First-principles data

Crystal & Symmetry & System & observed & Theory & Remark & Result \\
\hline
iridium & - & - & C44 = 270 GPa (0 K), Poisson's ratio = 0.26, longitudinal speed of sound = 5380 m/s, or 5.38 km/s (fcc, 293 K), transverse speed of sound = 3050 m/s (fcc), Debye temperature = 420 K (cubic) & r2SCAN & - & elastic constant C44 273.0 GPa; Poisson's ratio (Hill average) 0.242; longitudinal speed of sound in a polycrystal 5.574 km/s; transverse speed of sound in a polycrystal 3.250 km/s; elastic Debye temperature 442.3 K \\
titanium monosilicide & Cmmm & started as Amm2 & TiSi (Pnma): formation enthalpy = -39.2 kcal/mol (298 K) & PBEsol & - & formation energy -0.62 eV per atom \\
MnPC & Pmm2 & - & - & PBE & - & formation energy 0.53 eV per atom \\
LuRbTe$_{2}$ & I4/mcm & - & - & HSE06@PBE & - & computed smallest direct gap 2.567 eV \\
Ca$_{2}$BiH & P$\bar{6}$m2 & at 6 GPa & - & PBEsol & - & volume 29.4 Å³ per atom \\
LaCrGe$_{3}$ & P6$_{3}$/mmc & no spin & - & r2SCAN & - & density of states within about 0.4 eV of the Fermi level 0.603 states/eV per atom \\
ordered Hf$_{0.5}$Zr$_{0.5}$GeO$_{4}$ & P2 & +3.38% shear strain between [010] and [001] & - & mBJ & doubtful & electron effective mass 1.42 electron masses \\
SrMnNiF$_{7}$ & C2 & - & - & PBE+U & - & largest spin moment on one atom 3.820 μB \\
zirconium carbide & P6$_{3}$mc & -2% biaxial strain in the (0001) plane & - & PBEsol & - & computed band gap 0.48 eV \\
FeOCl-type zirconium nitride chloride & - & - & ZrNCl (R-3m): electronic permittivity = 5 (in the basal plane, optical reflectivity) & PBE+D3(BJ) & - & lowest optical phonon at the zone centre (negative if imaginary) 77.59 cm⁻¹; mean electronic relative permittivity 5.471; long-wavelength refractive index (mean over directions) 2.339 \\
ordered Ge$_{0.5}$Si$_{0.5}$O$_{2}$ & Cmmm & +0.75% biaxial strain in the (001) plane & - & GW (G0W0 from PBE) & - & computed band gap 4.82 eV \\
ordered PbZr$_{0.5}$Ti$_{0.5}$O$_{3}$ & P4mm & - & - & PBEsol & - & energy relative to the I4mm structure -7.14 meV/atom \\
Al$_{4}$NPAs$_{2}$ & Pmm2 & - & - & LDA & - & density of states within about 0.2 eV of the Fermi level 0.174 states/eV per atom \\
open-framework silicon (Si24) & Cmcm & - & band gap = 1.35 eV (Si24, quasi-direct) & PBE & - & computed band gap 0.49 eV \\
Ruddlesden-Popper barium orthostannate & - & -2.4% biaxial strain in the (001) plane & - & PBE & - & lowest optical phonon at the zone centre (negative if imaginary) 91.05 cm⁻¹ \\
MoSeTe & R3m & - & - & PBE+D3(BJ) & - & volume 21.6 Å³ per atom \\
strontium dialuminate & C2/c & -3.6% uniaxial strain along [100] & - & PBEsol & - & longest distance from O to its first shell of neighbours 1.811 Å; mean transverse strain 1.001 % \\
RuCuAl$_{2}$ & Cmme & -2.4% uniaxial strain along [100] & - & PBEsol & - & volume 13.0 Å³ per atom \\
ordered In$_{2}$Hf$_{0.5}$Zr$_{0.5}$SiO$_{7}$ & Cm & - & - & LDA & - & hole mass (harmonic mean over directions) 2.557 m_e \\
ordered In$_{0.5}$GaAl$_{0.5}$O$_{3}$ & Cm & +1% uniaxial strain along [001] & - & LDA & - & electron effective mass 0.23 electron masses \\
ordered Hf$_{0.25}$Ti$_{0.75}$O$_{2}$ & Immm & +0.75% biaxial strain in the (001) plane & - & PBEsol & doubtful & electron effective mass 1.01 electron masses \\
Ag$_{6}$ZnSn & Pmm2 & at 5 GPa & - & r2SCAN & - & volume 16.9 Å³ per atom \\
MoSb & Pm$\bar{3}$m & - & - & PBE & - & elastic constant C44 82.22 GPa; Poisson's ratio (Hill average) 0.275; longitudinal speed of sound in a polycrystal 5.285 km/s; transverse speed of sound in a polycrystal 2.944 km/s; elastic Debye temperature 370.1 K \\
RbMgBi & P4/nmm & on the lattice of KMgBi & - & PET-OMAD-S (machine-learned potential) & - & shear modulus (Hill average) 11.99 GPa; Young's modulus (Hill average) 31.11 GPa; elastic constant C11 48.27 GPa; elastic constant C12 13.89 GPa; elastic constant C13 16.87 GPa; elastic constant C33 39.43 GPa \\